## monoclinic Zn₂Fe₃RhO₈ (space group Cm, monoclinic)
r2SCAN+U results
total magnetic moment per atom: 0.36 μ_B/atom

## tetragonal diniobium pentoxide (space group P4₂/m, tetragonal)
r²SCAN results
shear modulus: 34 GPa
E: 82 GPa
experiment: Nb2O5 (P2/m): shear modulus = 58.5 GPa (polycrystal, 295 K, sonic resonance); Nb2O5 (phase not stated): Young's modulus = 150 GPa (ceramic, 293 K, hot pressed, approximate value)

## orthorhombic KTi₁₂Sn₂Bi₄Sb₈ (space group Pmm2, orthorhombic)
r2SCAN+rVV10 results
shear modulus: 21 GPa
E: 55 GPa

## orthorhombic ScInAl₂O₆ (space group Pmc2₁, orthorhombic), (210) face
r²SCAN results
surface energy γ: 1.72 J/m^2

## hexagonal Ca₁₀V₆O₂₅ (space group P-6, hexagonal)
r²SCAN results
total magnetic moment per atom: 0.00 μ_B/atom

## orthorhombic BaCa(O₂)₂ (space group Pca2₁, orthorhombic)
r²SCAN results
average volume per atom: 14.9 Å³/atom

## TaCu6Ga4Al2 (space group Immm)
r²SCAN results
average volume per atom: 13.5 Å³/atom

## orthorhombic SrLuCuS₃ (space group Cmcm, orthorhombic)
r²SCAN results
formation enthalpy: -1.92 eV per atom